Simulation summary

Compound & Symmetry & Case & Method & Remark & Highest-frequency Γ mode without LO–TO splitting [cm-1] & measured \\
\hline
ZrW2S5Se & Cm, no. 8 & under 1.5 GPa & rVV10 & without LO-TO splitting & 409 & - \\
FeCuN & P4/nmm, no. 129 & under 4 GPa & DFT-PBEsol & without LO-TO splitting & 521 & - \\
nickel diphosphide (NiP2) & P21/c, no. 14 & - & PET-OMAD-S (machine-learned potential) & without LO-TO splitting & 485 & - \\
rock salt indium arsenide & Fm-3m, no. 225 & +2% (001) biaxial strain, out-of-plane dimension fixed & DFT-PBEsol & without LO-TO splitting & 129 & unstrained InAs (zincblende, F-43m): highest zone-centre phonon 217.4 cm⁻¹ (300 K, polarized micro-Raman) \\
VRuO4 & Cmmm, no. 65 & - & DFT-PBEsol & without LO-TO splitting & 737 & - \\
MoRu2Zn & Fm-3m, no. 225 & under 10 GPa & HISS & without LO-TO splitting & 276 & - \\
Ga5PAs3Sb & R3m, no. 160 & uniaxial strain ∥ [11-20]: +0.75% & DFT (r2SCAN) & without LO-TO splitting & 357 & - \\
dihafnium silicide (Hf2Si) & I4/mcm, no. 140 & - & DFT-PBEsol & without LO-TO splitting & 351 & - \\
Hf2Zr2C & P-3m1, no. 164 & - & HSE12s & without LO-TO splitting & 580 & - \\
TiMo2 & Fmmm & - & DFT-PBEsol & without LO-TO splitting & 244 & - \\
layered lithium niobite & - & - & r2SCAN+D3(BJ)-ATM & without LO-TO splitting & 721 & - \\
TaW2Ge6 & C222, no. 21 & - & PET-OMat-S (machine-learned potential) & without LO-TO splitting & 249 & - \\